{"compound": "hexagonal NTa", "space_group": "P63/mmc, #194", "method": "LDA", "volume [Å³ per atom]": 10.4, "experimental value": "volume 9.89 Å³/atom (diffraction)"}
{"compound": "rhombohedral Bi2HfPt2Sr", "space_group": "R3m, #160", "method": "PBEsol", "volume [Å³ per atom]": 25.2}
{"compound": "monoclinic AgTaW3", "space_group": "Cm, #8", "method": "EAM (force field)", "volume [Å³ per atom]": 16.9}
{"compound": "ZrTiO4", "space_group": "P21", "method": "PBE", "volume [Å³ per atom]": 11.0}
{"compound": "low cristobalite (O2Si)", "method": "PBE", "volume [Å³ per atom]": 15.3, "experimental value": "volume 14.40 Å³/atom (338 K, diffraction)"}
{"compound": "rhombohedral Sb2Se3", "space_group": "R-3m, #166", "method": "PBE+D3(BJ)", "volume [Å³ per atom]": 26.1, "experimental value": "Sb2Se3 (Pnma): volume 26.92 Å³/atom (diffraction)"}
{"compound": "monoclinic ordered In0.5Ga0.5ScO3", "space_group": "Cm, #8", "method": "PBE", "volume [Å³ per atom]": 12.2}
{"compound": "orthorhombic MoS9W2", "space_group": "Cmmm, #65", "method": "PET-OMAD-S (machine-learned potential)", "volume [Å³ per atom]": 27.0}
{"compound": "diamond-cubic Ge", "space_group": "Fd-3m, #227", "method": "GFN1-xTB (tight binding)", "volume [Å³ per atom]": 24.4, "experimental value": "volume 22.64 Å³/atom (298 K, diffraction)"}
{"compound": "rhombohedral Sb2Te3", "space_group": "R-3m, #166", "method": "MACE-MPA-0+D3(BJ) (machine-learned potential)", "volume [Å³ per atom]": 31.5, "experimental value": "volume 31.24 Å³/atom (diffraction)"}
{"compound": "tetragonal PrSbTe", "space_group": "P4/nmm, #129", "method": "MACE-MPA-0 (machine-learned potential)", "volume [Å³ per atom]": 30.7}
{"compound": "wurtzite OZn", "method": "PBE", "volume [Å³ per atom]": 12.4, "experimental value": "volume 11.90 Å³/atom (298 K, diffraction)"}
{"compound": "orthorhombic ordered Ge0.5Si0.5O2", "space_group": "Cmmm, #65", "method": "PBE+D3", "volume [Å³ per atom]": 8.9}
{"compound": "tetragonal BiPb", "space_group": "P4/mmm, #123", "method": "SevenNet-l3i5 (machine-learned potential)", "volume [Å³ per atom]": 32.0}
{"compound": "Cs6ZnSe4", "space_group": "P63mc", "method": "PBE", "volume [Å³ per atom]": 42.4}
{"compound": "monoclinic F8Mn3Zn", "space_group": "P2/m, #10", "method": "LDA", "volume [Å³ per atom]": 12.1}
{"compound": "hexagonal La2O2S", "method": "SevenNet-l3i5 (machine-learned potential)", "volume [Å³ per atom]": 20.0, "experimental value": "volume 19.70 Å³/atom (diffraction)"}
{"compound": "rhombohedral C4CrTi2W", "space_group": "R-3m, #166", "method": "PET-OMat-S (machine-learned potential)", "volume [Å³ per atom]": 9.8}
{"compound": "α-SSn", "method": "rev-vdW-DF2", "volume [Å³ per atom]": 24.6, "experimental value": "volume 24.54 Å³/atom (diffraction)"}
{"compound": "rock salt MgO", "method": "SevenNet-l3i5 (machine-learned potential)", "volume [Å³ per atom]": 9.6, "experimental value": "volume 9.35 Å³/atom (300 K, diffraction)"}
{"compound": "monoclinic ordered W0.5Mo0.5Te2", "space_group": "Cm, #8", "method": "r2SCAN+rVV10", "volume [Å³ per atom]": 25.9}
{"compound": "HfTi2VO8", "space_group": "P2", "method": "LDA", "volume [Å³ per atom]": 11.5}
{"compound": "tetragonal ordered Cs1.5K0.5LiLaCl6", "space_group": "P-4m2, #115", "method": "PBE", "volume [Å³ per atom]": 31.4}
{"compound": "TaTe4", "space_group": "P4/mcc", "method": "PET-MAD-S 1.6 (machine-learned potential)", "volume [Å³ per atom]": 30.3, "experimental value": "TaTe4 (P4cc): volume 28.89 Å³/atom (diffraction)"}